First-principles data

Within PBEsol, TaO2F (Imma, orthorhombic) is found to have a theoretical Eg of 2.52 eV. In the lab, TaO2F (perovskite-type with empty A site, Pm-3m) shows a band gap of 4.1 eV (powder, diffuse reflectance).

MoSbBi (I4/mmm, tetragonal) (at 4 GPa) was studied in rVV10, where its a equals 3.248 Å, its unit-cell parameter c equals 28.09 Å, its density equals 9.560 g/cm3, its mean distance to the closest neighbouring atom equals 2.899 Å, its shortest Bi–neighbor distance in the first coordination shell equals 3.082 Å and its distance from bismuth to the furthest atom in its first coordination sphere equals 3.248 Å.

Within PBEsol, La4CuGa (P4/mmm) is found to have a lowest zone-center optical phonon frequency (negative if imaginary) of 35.53 cm^-1.

ScZrLa2Ge2 (Immm, orthorhombic) was studied in optB88-vdW, where its N(E) within ~0.2 eV of EF equals 1.431 states/eV per atom.

Within r2SCAN, PdFrS2 (Cmcm, orthorhombic) is found to have a N(E) within ~0.2 eV of EF of 0.727 states/eV per atom.

ZnBeS2 (P3m1, trigonal) (-3% uniaxial strain along [1-100], other dimensions held) was studied in rSCAN, where its theoretical minimum direct band gap equals 3.675 eV.

Within r²SCAN+D4, GaAlTe5 (I-4, tetragonal) is found to have a ΔEf of -0.34 eV/atom.

Zn2K2STe2 (C2/m, monoclinic) was studied in r2SCAN, where its εs equals 10.5.

Within PBEsol, Ga5AgTa2 (P4/mmm, tetragonal) is found to have a theoretical Eg of 0.00 eV.

Within PET-MAD-S 1.6 (machine-learned potential), ScSrBa2 (P4mm, tetragonal) is found to have a lowest zone-center optical phonon frequency (negative if imaginary) of 49.28 cm^-1.

Within HSE06, RhRuMo4W2 (Pmmm, orthorhombic) is found to have a theoretical Eg of 0.00 eV.

Within PBEsol, Ag3TeF (R3) is found to have an atomic volume of 20.6 Å^3/atom.

Within AM05, In2TiY2 (Immm, orthorhombic) (on the lattice of Y2ScIn2) (remark: doubtful: a missing or small moment may come from starting with too little spin, or none) is found to have a magnetic moment of 0.00 μB per atom.

AlAg8 (I4/mmm, tetragonal) (-3% biaxial strain in the (110) plane) was studied in r2SCAN, where its a equals 8.711 Å, its unit-cell parameter c equals 3.980 Å, its density equals 9.814 g/cm3, its mean distance to the closest neighbouring atom equals 2.787 Å, its shortest Al–neighbor distance in the first coordination shell equals 2.768 Å and its distance from aluminum to the furthest atom in its first coordination sphere equals 2.896 Å.

Within HSE06+D3(BJ), LaCa2N2 (R-3m, rhombohedral) is found to have a ΔEf of -1.08 eV/atom.

Within MACE-MPA-0 (machine-learned potential), MgGeZn2O4 (Pmm2, orthorhombic) is found to have an atomic volume of 14.1 Å^3/atom.

Within PET-MAD-S 1.6 (machine-learned potential), BaSiF6 (R-3m) (remark: without LO-TO splitting) is found to have a maximum zone-center phonon frequency (no LO-TO splitting) of 704 cm^-1.

Within MS1, CoGe (Pnma, orthorhombic) (on the lattice of CoSi) is found to have a N(E) within ~0.4 eV of EF of 0.269 states/eV per atom, a degree of spin polarisation around EF of 4.91 % and a largest atomic spin magnetic moment of 0.511 Bohr magnetons.

Within HSE06, CoTiSi (P-62m, hexagonal) is found to have a lowest zone-center optical phonon frequency (negative if imaginary) of 78.25 cm^-1.

Within LDA, VAs (I4_1md, tetragonal) (remark: without LO-TO splitting) is found to have a maximum zone-center phonon frequency (no LO-TO splitting) of 319 cm^-1.

Within PBEsol+DMFT, Ta4Ti (R-3m, rhombohedral) (-3.6% biaxial strain in the (0001) plane) is found to have a largest persistent d-electron local moment in the paramagnet of 0.291 Bohr magnetons, a largest instantaneous d-electron local moment of 1.624 Bohr magnetons and a quasi-particle mass in units of the bare band mass of 1.077.

Within r2SCAN, NbMoVC3 (Imm2, orthorhombic) is found to have a density of 7.476 g/cm3, a mean distance to the closest neighbouring atom of 2.136 Å, an a of 3.062 Å, a unit-cell edge length b of 4.350 Å, a unit-cell parameter c of 9.198 Å and a mean Mo-site bond distance (CN = 6) of 2.183 Å.

Within LDA, Pb5SnS6 (P-31m, trigonal) is found to have a theoretical Eg of 0.00 eV.

Within PBEsol, Ti2TaHfN4 (I4/mmm, tetragonal) (remark: without LO-TO splitting) is found to have a maximum zone-center phonon frequency (no LO-TO splitting) of 634 cm^-1.

ordered HgSe0.8Te0.2 (R3m, rhombohedral) (+2.4% uniaxial strain along [0001]) was studied in Stillinger-Weber (force field), where its strain energy Es equals 2.876 meV atom⁻¹ and its tension-positive uniaxial stress equals 1.331 GPa.

Within MN15-L, TiZrBa2N4 (P4mm, tetragonal) (+2.4% biaxial strain in the (001) plane, other dimensions held) is found to have a theoretical Eg of 1.40 eV.

Au5Mn (Cmmm, orthorhombic) was studied in PBEsol+SOC, where its magnetic moment equals 0.72 μB per atom.

ordered In0.5Al0.5P (P-4m2, tetragonal) (+3% biaxial strain in the (100) plane) was studied in LDA+SOC, where its theoretical Eg equals 0.85 eV. In the lab, In0.5Al0.5P (zincblende random alloy, F-43m) shows a smallest direct gap of 2.6 eV (film, low-temperature optical absorption).

Within LDA, CuCdTeF (P4/nmm, tetragonal) is found to have a N(E) within ~0.2 eV of EF of 0.243 states/eV per atom.

Within r2SCAN, AlIn4AuTe8 (P-42m, tetragonal) (remark: doubtful) is found to have a hole effective mass (harmonic mean over directions) of 0.738 m_0.

AlInB2N4 (Pm, monoclinic) was studied in PBEsol, where its ΔEf equals -0.69 eV/atom.

Within PBEsol, Cd5Be3S8 (R3m, rhombohedral) (remark: without LO-TO splitting) is found to have a maximum zone-center phonon frequency (no LO-TO splitting) of 629 cm^-1.